Within PET-MAD-S 1.6 (machine-learned potential), Zr2LaKO6 (space group I-42m) (+0.8% isotropic strain within the (001) plane) is found to have an energy relative to the unstrained cell of 1.540 meV/atom and a mean in-plane stress, positive in tension of 2.206 GPa.

Within PBE, cubic Rb2S (-2% isotropic strain within the (001) plane) is found to have a volume of 38.5 Å³/atom. Measurements on unstrained Rb2S (Fm-3m) find a volume of 37.31 Å³/atom (diffraction).

Co3RuSi4 (space group R3) (under biaxial strain of +4.5% in the (10-10) plane, other dimensions fixed) was studied in PBEsol, where its density of states within about 0.2 eV of the Fermi level equals 0.564 states/eV per atom, its spin polarisation near the Fermi level equals -45.08 %, its largest spin moment on one atom equals 0.322 μB and its mean in-plane stress, positive in tension equals 18.85 GPa.

Within WC, VTaC2 (space group P-6) (at 10 GPa) (remark: doubtful: the average over energy may be far from the value at the Fermi level itself, and can even change the other way) is found to have a density of states within about 0.4 eV of the Fermi level of 0.453 states/eV per atom.

Within PBEsol, ordered Sn0.5Ge0.5O2 (space group Cmmm) (+1.5% strain applied along the [100] axis) is found to have a volume of 10.9 Å³/atom.

Within rev-vdW-DF2, HfPtSi (space group F-43m) (+3% uniaxial strain along [001]) is found to have a volume of 18.8 Å³/atom. In experiments on unstrained HfPtSi (Pnma), the volume is 15.91 Å³/atom (diffraction).

A free-standing 2D crystal of ZrHfSe2Te2 (uniaxial Δa/a0 = +1%, with a the shortest lattice vector) was studied in PBE, where its lattice constant a equals 3.867 Å, its lattice constant b equals 6.717 Å, its mean distance to the nearest neighbour equals 2.765 Å, its height between the outermost atoms equals 3.726 Å, its shortest distance from Te to its first shell of neighbours equals 2.902 Å and its longest distance from Te to its first shell of neighbours equals 2.914 Å.

Within TPSS, AgNi4Pt2Fe5 (space group Pmm2) (shear strain of +0.75% between the [010] and [001] directions) is found to have a calculated band gap of 0.00 eV.

NiV2 (space group Fm-3m) was studied in LDA, where its formation energy equals 0.47 eV/atom.

CaF2-type CoSi2 (+2% isotropic strain within the (001) plane) was studied in PW91 (remark: without LO-TO splitting), where its highest zone-center phonon frequency equals 348 cm-1.

Within PBE+D3(BJ), Sc2Se2Te (space group R3m) (-0.5% biaxial strain in the (0001) plane) is found to have a volume of 24.5 Å³/atom.

Within vdW-DF-cx, InSc4BN6 (space group Cm) is found to have a mean electron effective mass of 0.64 m_e.

AgZrS2 (space group R3m) was studied in SevenNet-l3i5 (machine-learned potential), where its volume equals 19.6 Å³/atom.

Within GFN1-xTB (tight binding), ordered Al0.5Ga0.5P (space group P-4m2) (-3% isotropic strain within the (001) plane) is found to have a volume of 21.2 Å³/atom.

Within PBEsol+U, Mn4SrBa3O12 (space group P-3m1) (remark: not the ground state) is found to have a largest spin moment on one atom of 2.877 μB.

Within PBE, Y4MnCuTi2O12 (space group P-1) is found to have a lattice constant a of 5.334 Å, a lattice constant b of 5.765 Å, a lattice constant c of 7.606 Å, a density of 5.414 g/cm³, a mean distance to the nearest neighbour of 2.020 Å and a shortest distance from Mn to its first shell of neighbours of 1.907 Å.

Within r2SCAN, FeZrCa2O6 (space group Fm-3m) (in the Sr2ZrFeO6 lattice) is found to have a net magnetic moment of 0.20 μB/atom.

ordered Sn0.25Si0.75C (space group P-43m) (+1% strain applied along the [111] axis) was studied in PBEsol, where its lattice constant a equals 4.534 Å, its density equals 4.472 g/cm³, its mean distance to the nearest neighbour equals 1.940 Å, its shortest distance from Sn to its first shell of neighbours equals 2.107 Å, its longest distance from Sn to its first shell of neighbours equals 2.114 Å and its mean transverse strain equals -0.130 %.

Within PBE, Cu3AsP2Cl2 (space group Fmm2) (at 1.5 GPa) is found to have a lattice constant a of 6.554 Å, a lattice constant b of 8.019 Å, a lattice constant c of 12.27 Å, a density of 4.103 g/cm³, a mean distance to the nearest neighbour of 2.296 Å and a shortest distance from As to its first shell of neighbours of 2.291 Å.

ordered Si0.5Ge0.5 (space group I-4m2) (at 2 gigapascals) was studied in LDA+SOC, where its density of states within about 0.2 eV of the Fermi level equals 0.362 states/eV per atom and its mean Fermi velocity equals 13.29 10⁵ m/s.

Within GLLB-SC, zinc-blende AlP (-1.6% isotropic strain within the (111) plane) is found to have a hole mass (harmonic mean over directions) of 0.397 m_e.

ThCr2Si2-type Pd2BaAs2 was studied in revTPSS, where its density of states within about 0.2 eV of the Fermi level equals 0.454 states/eV per atom.

Within PBEsol, AlScGa2O6 (space group R3) (R3 chemical order, 88% hetero-pairs) is found to have an energy relative to the R3 order with 75% unlike pairs of 3.154 meV/atom.

Within r2SCAN+rVV10, hexagonal Sb2Te (+0.5% isotropic strain within the (0001) plane) (remark: doubtful) is found to have a density of states within about 0.2 eV of the Fermi level of 0.088 states/eV per atom.

ZrTi3O8 (space group P-4m2) (+0.75% uniaxial strain along [110]) was studied in PBEsol, where its mean transverse strain equals -0.311 %.

Within LDA, Ag2ZnIn2S5 (space group P3m1) (remark: doubtful: it includes the strain energy of another functional's geometry) is found to have a formation energy of -0.35 eV/atom.

PbPtTh (space group P-62m) was studied in PBEsol, where its density of states within about 0.2 eV of the Fermi level equals 0.703 states/eV per atom.

Within PBE, Ni2RuMo3Si3 (space group P3m1) (+0.5% isotropic strain within the (0001) plane) is found to have a strain normal to the (0001) plane of -0.431 %.

Within GFN1-xTB (tight binding), MoWSSe3 (space group P3m1) (-1% isotropic strain within the (0001) plane) is found to have a calculated band gap of 1.25 eV.

WSnS3Te (space group P-6m2) was studied in PBE+D3(BJ), where its density equals 6.910 g/cm³, its mean distance to the nearest neighbour equals 2.666 Å, its lattice constant a equals 3.303 Å, its lattice constant c equals 26.76 Å and its mean distance from the Sn site to its 6 nearest neighbours equals 2.890 Å.

Ti2N2ClBr (space group Pmm2) was studied in PBE+D3(BJ), where its volume equals 17.3 Å³/atom.

ordered Ge1.5Si1.5N4 (space group Cc) (under biaxial strain of +1.5% in the (001) plane, other dimensions fixed) was studied in PBE, where its mean electron effective mass equals 0.35 m_e.